First-principles data

Task: estimate the PBE result for w-boron nitride (space group #186).
Answer: computed widest gap near the Fermi level 5.276 eV and computed gap between filled and empty levels 5.276 eV
In experiments on BN (hexagonal, P63/mmc), the band gap is 6.4 eV (approximate).

Task: estimate the PBEsol result for Ga substituting for Mg in KMgAs (space group P63mc) (1 in 8).
Answer: lattice constant a 4.438 Å, lattice constant c 11.31 Å, mean distance from the doped site to its 3 nearest neighbours 2.532 Å and change in volume per atom -0.633 %

Task: estimate the MACE-MPA-0 (machine-learned potential) result for romarchite (tin monoxide) (remark: doubtful: it includes the strain energy of another functional's geometry).
Answer: formation energy -1.4 eV/atom
Experiment gives it a formation enthalpy of -280.7 kJ/mol (298 K).

Task: estimate the LDA result for trigonal ordered Ga0.5Al0.5N (space group #156).
Answer: computed widest gap near the Fermi level 2.775 eV and computed gap between filled and empty levels 2.775 eV

Task: estimate the PBEsol result for monoclinic AlB3N2P2 (space group #8).
Answer: volume 10 Å³/atom

Q: What does PBE give for Si substituting for Al in InAlSb2 (space group R3m) (25% Si)?
A: The lattice constant a is 4.565 Å, the lattice constant c is 22.19 Å, the mean distance from the doped site to its 4 nearest neighbours is 2.735 Å and the change in volume per atom is 0.461 %.

Task: estimate the PBE result for LN-type zinc metastannate(11-20) surface (thickness t = 5.4 Å).
Answer: ionization energy 6.8 eV

Task: estimate the PBE+rVV10L result for a slab cut parallel to the (001) plane of nickel monosilicide (NiSi) (roughly 14 Å in thickness, outermost Ni sites occupied by Co).
Answer: work function 4.6 eV

Task: estimate the r2SCAN result for hexagonal magnesium diboride(11-20) surface (thickness t = 7.7 Å).
Answer: density of states within about 0.2 eV of the Fermi level 0.311 states/eV per atom

Q: What does r²SCAN+D3(BJ) give for a 2D sheet of monoclinic Hf2ZrS4Te2 (space group #12) (2L)?
A: The ionization energy is 5.8 eV.

Task: estimate the PBEsol result for orthorhombic InGaAl4P6 (space group #21).
Answer: static dielectric constant 11

Task: estimate the revPBE result for orthorhombic ZrNiSi2(010) surface (space group #31) (thickness t = 11.3 Å) (remark: doubtful: it includes the strain energy of another functional's geometry).
Answer: surface energy 2.0 J/m2

Task: estimate the PBE result for a Zr_i^0 center in rhombohedral Hf2ZrSe6 (space group #148) (36-atom supercell, referenced to the pure elements) (remark: doubtful: it includes the strain energy of another functional's geometry).
Answer: formation energy -0.9 eV

Task: estimate the r²SCAN+D3(BJ)-ATM result for trigonal Sc3In3Ga2BAl3N12 (space group #143).
Answer: hole mass (harmonic mean over directions) 0.803 m_e and energy of mixing from Sc3Ga5BAl3N12 and Sc3In5BAl3N12 in the P31m structure 8.919 meV/atom

Q: What does r2SCAN give for trigonal K2Sb2Al2O7 (space group #164)?
A: The lattice constant a is 5.654 Å and the lattice constant c is 8.047 Å.
In the lab, it shows a = 5.633, c = 8.045 Å (293 K, diffraction).

Q: What does PET-OMAD-S+D3(BJ) (machine-learned potential) give for a 2D sheet of monoclinic HfSn2S5Se (space group #8) (1-layer-thick film)?
A: The cleavage energy is 0.5 J/m2.

Q: What does SevenNet-0 (machine-learned potential) give for orthorhombic Si2CGe(100) surface (space group #31) (thickness t = 8.1 Å)?
A: The surface energy is 0.7 J/m2.

Q: What does r²SCAN+rVV10 give for a 2D sheet of monoclinic NbWTe4 (space group #8) (1-layer-thick film)?
A: The work function is 5.1 eV.

Task: estimate the MACE-MPA-0 (machine-learned potential) result for a neutral Si vacancy (site 8 of 9) in GeSi3 (space group P3m1) (36-atom cell, Ge-rich) (remark: doubtful).
Answer: formation energy 2.8 eV

Task: estimate the MACE-MPA-0 (machine-learned potential) result for chalcopyrite magnesium silicon nitride(110) surface (space group #122) (thickness t = 8.2 Å).
Answer: surface energy 2.3 J/m2

Task: estimate the PET-OMat-S (machine-learned potential) result for rock salt yttrium nitride.
Answer: volume 15 Å³/atom
In experiments on it, the volume is 14.65 Å³/atom (diffraction).

Task: estimate the PBE result for orthorhombic nickel germanide (space group #62).
Answer: density of states within about 0.2 eV of the Fermi level 0.326 states/eV per atom

Task: estimate the PET-MAD-S 1.6 (machine-learned potential) result for monoclinic NaLaCd4P4 (space group #10).
Answer: formation energy -0.6 eV/atom

Q: What does PBE+D3(BJ) give for a Sb_Se center (site 6 of 6) in trigonal SnPt3S2Se6 (space group #156) (substitution level 1/24)?
A: The density of states within about 0.4 eV of the Fermi level is 0.225 states/eV per atom.

Task: estimate the HSE06@PBE result for anatase hafnium oxide.
Answer: computed smallest direct gap 6.559 eV
As measured, HfO2 (phase not stated) has a smallest direct gap of 5.9 eV.

Q: What does PBE+D3(BJ) give for a 2D sheet of monoclinic Bi2Sb2SeTe5 (space group #8) (1-layer-thick film)?
A: The mean distance to the nearest neighbour is 3.024 Å, the height between the outermost atoms is 7.495 Å, the lattice constant a is 4.255 Å and the lattice constant b is 7.364 Å.

Task: estimate the r²SCAN+rVV10 result for orthorhombic TaW3C4 (space group #25).
Answer: density of states within about 0.4 eV of the Fermi level 0.321 states/eV per atom

Q: What does revPBE give for trigonal GaAl2P3(11-20) surface (space group #156) (thickness t = 7.7 Å)?
A: The electron affinity is 4.1 eV.

Q: What does PET-MAD-S 1.6 (machine-learned potential) give for a Br_Te center (site 1 of 2) in monoclinic ordered ZnSe0.5Te0.5 (space group #3) (substitution level 1/6)?
A: The substitution energy is -0.4 eV.

Task: estimate the PBE result for cubic ordered ZnTe0.25Se0.75 (space group #215).
Answer: bulk modulus 52 GPa

Task: estimate the LDA result for Heusler Ni2MnSn(110) surface (space group #225) (thickness t = 6.4 Å).
Answer: net magnetic moment 1.1 μB/atom

Task: estimate the r2SCAN result for a V_N^0 center (next to 4 Nb and 2 Ti) in tetragonal Ti2NbN3 (space group #139) (30-atom supercell, referenced to the pure elements) (remark: doubtful: it includes the strain energy of another functional's geometry).
Answer: formation energy 1.3 eV